Simulation summary

* Fe2S3 (R-3c, No. 167): PET-MAD-S 1.6 (machine-learned potential) atomic volume 13.5 Å3/atom
* L10 AgPd: MACE-MPA-0 (machine-learned potential) atomic volume 16.7 Å3/atom
* MnZn (Pm-3m, No. 221): DFT (PBEsol) atomic volume 12.7 Å3/atom [expt.: volume 14.47 Å³/atom (diffraction)]
* zinc-blende SnC: DFT (PBEsol) atomic volume 15.9 Å3/atom